Nb4W2CoPt (space group R-3m) by PBEsol -> calculated energy band gap 0.00 eV
Re2W2S5Te3 (space group P3m1, trigonal), +1% isotropic strain within the (0001) plane by r2SCAN+D3(BJ) -> calculated energy band gap 0.00 eV
FeUAs2 (space group P4/nmm, tetragonal), +2% uniaxial deformation along [100] by LDA -> calculated energy band gap 0.00 eV
Cu2ScLuO2Se2 (space group P4mm, tetragonal) by mBJ -> calculated energy band gap 1.72 eV
AlSiSb (space group P3m1, trigonal), +1.5% isotropic strain within the (11-20) plane by M06-2X -> calculated energy band gap 2.36 eV
SnTe (space group P63/mmc), started as NiAs type by OFR2 -> calculated energy band gap 0.00 eV; vs experimental value: SnTe (NaCl type, Fm-3m): band gap = 0.3 eV
Al4FeMn3 (space group P4/mmm, tetragonal), uniaxially strained by -4.5% along [001], zero transverse strain by PBEsol -> calculated energy band gap 0.00 eV
In2Au3Ag3 (space group C2, monoclinic), +2% isotropic strain within the (001) plane by PBEsol -> calculated energy band gap 0.00 eV
PdVTa4 (space group Amm2, orthorhombic), uniaxially strained by +3% along [100], zero transverse strain by PBEsol -> calculated energy band gap 0.00 eV
Y2Sr2O4IBr (space group P4mm, tetragonal) by AM05 -> calculated energy band gap 2.54 eV
Ge2Si5C (space group P3m1, trigonal), at 3 GPa by LDA -> calculated energy band gap 0.00 eV
InCd2Sc3 (space group P4/mmm, tetragonal), -1.2% isotropic strain within the (100) plane by BEEF-vdW -> calculated energy band gap 0.00 eV
SnSi5C6 (space group R3), -1% uniaxial strain along [0001] by HSE06@PBE -> calculated energy band gap 3.35 eV
CdMoNbC (space group P-3m1, trigonal) by MS0 -> calculated energy band gap 0.00 eV
SnGeSeTe (space group R3m, rhombohedral), uniaxially strained by +3% along [0001], zero transverse strain by rSCAN -> calculated energy band gap 0.25 eV
MnMoWV (space group P42/mmc, tetragonal), +0.5% uniaxial deformation along [001] by PBEsol -> calculated energy band gap 0.00 eV
ZnCu2O4 (space group I41/a, tetragonal) by r²SCAN -> calculated energy band gap 0.82 eV
PdCaO3 (space group P63/mmc, hexagonal) by PBEsol+DMFT -> calculated energy band gap 2.38 eV
Al4In2As5P (space group P3m1, trigonal) by GW (G0W0@HSE06) -> calculated energy band gap 1.90 eV
NbTiO4 (space group I-4m2, tetragonal) by LDA -> calculated energy band gap 0.00 eV
hexagonal Al4SiC4, -3% isotropic strain within the (0001) plane by r2SCAN-L -> calculated energy band gap 1.21 eV; vs experimental value: unstrained Al4SiC4 (hexagonal wurtzite-type Al4SiC4, P63mc): band gap = 2.5 eV (phase modulated spectroscopic ellipsometry)
Se (space group C2/c) by HSE06+D3(BJ) -> calculated energy band gap 1.77 eV; vs experimental value: Se (P3121): band gap = 1.8 eV (298 K)
Au3Ta (space group Pm-3m, cubic) by LDA -> calculated energy band gap 0.00 eV
MoW2NbS8 (space group P3m1, trigonal), +1.2% uniaxial deformation along [1-100] by HSE12 -> calculated energy band gap 0.00 eV
C3H6N8 (space group P-1, triclinic), at 2 GPa by HSE06+D3(BJ) -> calculated energy band gap 5.25 eV
CaBF5 (space group Pmn21) by HSE12 -> calculated energy band gap 10.65 eV
RbCs3I4 (space group Im-3m, cubic) by PBEsol -> calculated energy band gap 3.50 eV
MoCaO4 (space group P4/nbm, tetragonal) by HSE06 -> calculated energy band gap 4.36 eV; vs experimental value: MoCaO4 (tetragonal scheelite, I41/a): band gap = 3.79 eV (powder, UV-vis diffuse reflectance)
AuPdTi (space group I4mm, tetragonal), uniaxially strained by -3% along [110], zero transverse strain by PBEsol -> calculated energy band gap 0.00 eV
B5N3As2 (space group Cm), -1% biaxial strain in the (001) plane by v2-sregTM -> calculated energy band gap 0.00 eV
Ag5Se2Cl (space group C2/m, monoclinic), +2.4% (001) biaxial strain, out-of-plane dimension fixed by r2SCAN0 -> calculated energy band gap 2.43 eV
Au5Ag5Pt2 (space group Pmmm, orthorhombic) by revTPSS -> calculated energy band gap 0.00 eV